Calculated properties

MACE-MPA-0 (machine-learned potential) run on 10H-ZnS, (0001) in-plane biaxial strain of -0.8% finished: volume = 20.0 Å³ per atom; vs experimental value: unstrained ZnS (10-layer polytype, P63mc): volume = 19.76 Å³/atom (diffraction)
MACE-MPA-0 (machine-learned potential) run on WNiAl2 in Fm-3m finished: volume = 13.5 Å³ per atom